Calculated properties

Heusler LiAg2Sn | MACE-MPA-0 (machine-learned potential) | average volume per atom: 18 Å3/atom; vs measured: volume 17.90 Å³/atom (293 K, diffraction)
Ta4CN3 (#164) | MACE-MPA-0 (machine-learned potential) | average volume per atom: 11 Å3/atom
niobium nitride (NbN) (#225) | PET-OMat-S (machine-learned potential) | average volume per atom: 11 Å3/atom; vs measured: volume 10.50 Å³/atom (diffraction)
scandium tantalate (ScTaO4) (#88) | r2SCAN | average volume per atom: 11 Å3/atom
cubic thallium iodide (#221) | PBE | average volume per atom: 39 Å3/atom; vs measured: volume 36.99 Å³/atom (diffraction)
lithium bromide (LiBr) (#194) | PBE+SOC | average volume per atom: 21 Å3/atom; vs measured: LiBr (Fm-3m): volume 20.81 Å³/atom (diffraction)
WAl2 (#225) | r2SCAN | average volume per atom: 19 Å3/atom
IrNi3Si4 (#6) | GFN1-xTB (tight binding) (remark: doubtful: it relaxed to a cell whose proportions differ from the given one's by over 8%) | average volume per atom: 14 Å3/atom